{"compound": "RhPtCuAl", "space_group": "F-43m", "system": "at 9 GPa", "method": "PBEsol", "a-axis length [Å]": 5.961, "density ρ [g/cm³]": 12.18, "average nearest-neighbour interatomic distance [Å]": 2.581, "minimum distance from Pt to its nearest neighbors [Å]": 2.581, "d_max from Pt to its first coordination shell [Å]": 2.581, "volume strain ε_V [%]": -3.925}
{"compound": "Si4Ge3Sn", "space_group": "Pm", "system": "+1.5% biaxial strain in the (100) plane", "method": "HSEsol", "remark": "doubtful: the step to a band edge, which was taken from another method's bands, may not hold here", "computed bandgap [eV]": 0.00}
{"compound": "LaVO3", "space_group": "Pnma", "system": "-1% biaxial strain in the (001) plane", "experiment": "unstrained LaVO3 (Pnma): volume 12.11 Å³/atom (diffraction)", "method": "SevenNet-0 (machine-learned potential)", "V/N [Å3/atom]": 12.6}
{"compound": "CsHgBr3", "space_group": "Amm2", "system": "at 0.5 GPa", "experiment": "CsHgBr3 (P32) at ambient pressure: volume 37.04 Å³/atom (296 K, diffraction)", "method": "PET-OMat-S (machine-learned potential)", "V/N [Å3/atom]": 35.9}
{"compound": "PdCd3", "space_group": "Pm-3m", "method": "vdW-DF2", "remark": "without LO-TO splitting", "ω_max(Γ) [cm-1]": 142}
{"compound": "rock-salt LaTe", "space_group": "Fm-3m", "method": "MACE-MPA-0 (machine-learned potential)", "remark": "without LO-TO splitting", "ω_max(Γ) [cm-1]": 133}
{"compound": "PbSiGe2", "space_group": "P3m1", "method": "optB88-vdW", "remark": "doubtful: it includes the strain energy of another functional's geometry", "formation energy [eV atom⁻¹]": 0.28}
{"compound": "Pt2HgTe3", "space_group": "P-3m1", "system": "-2% (0001) biaxial strain", "method": "PBEsol", "density of states within about 0.4 eV of the Fermi energy [states/eV per atom]": 0.247, "E(ε) − E(0) [meV per atom]": 6.595, "mean in-plane stress (negative in compression) [GPa]": -2.185}
{"compound": "rocksalt beryllium selenide", "method": "r²SCAN", "polycrystalline transverse sound velocity [km/s]": 3.753, "θ_D from elastic constants [K]": 501.7}
{"compound": "CuBiSCl2", "space_group": "Cmcm", "system": "-2% uniaxial strain along [010]", "experiment": "CuBiSCl2 (Cmcm): optical gap 1.25 eV (at an unstated temperature, by diffuse reflectance, on a polycrystalline sample)", "method": "PBEsol", "computed bandgap [eV]": 0.51}
{"compound": "HfWN2", "space_group": "P-6m2", "system": "cell parameters taken from VWN2", "method": "PBE", "average nearest-neighbour interatomic distance [Å]": 2.110, "mean distance d_avg of the 6 nearest atoms from the Hf site [Å]": 2.190}
{"compound": "SnGeSi6", "space_group": "Pm", "system": "under uniaxial strain of +1.5% in the [010] direction", "method": "PBE", "computed bandgap [eV]": 0.28}